DFT results

According to DFT (PBE), La2AlRuO6 (space group R-3) has a volume per atom of 11.9 Å3/atom.

According to GFN1-xTB (tight binding), SnSi3Ge4 (space group Pmm2) (+2% (001) biaxial strain) has a volume per atom of 24.5 Å3/atom.

According to DFT (PBEsol), KTiSe2 (space group R3m) has a volume per atom of 23.1 Å3/atom.

At the DFT (PBEsol) level, MoCrSi2 (space group P21) (+0.8% biaxial strain in the (100) plane) shows a volume per atom of 13.2 Å3/atom.

At the DFT (PBE) level, manganese gallium nitride (space group Pm-3m) shows a volume per atom of 10.7 Å3/atom. Experiment gives it a volume of 11.85 Å³/atom (diffraction).

At the DFT-LDA level, beryllium dibromide (space group Ibam) shows a volume per atom of 24.1 Å3/atom. Experiment gives it a volume of 26.77 Å³/atom (diffraction).

According to DFT (r2SCAN), Pd2Au3Ag (space group C2/m) (-0.5% (001) biaxial strain) has a volume per atom of 16.5 Å3/atom.

At the MACE-MPA-0 (machine-learned potential) level, KFeCl3 (space group Pnma) (+0.75% biaxial strain in the (010) plane) shows a volume per atom of 25.4 Å3/atom. In experiments on unstrained KFeCl3 (Pnma), the volume is 23.70 Å³/atom (diffraction).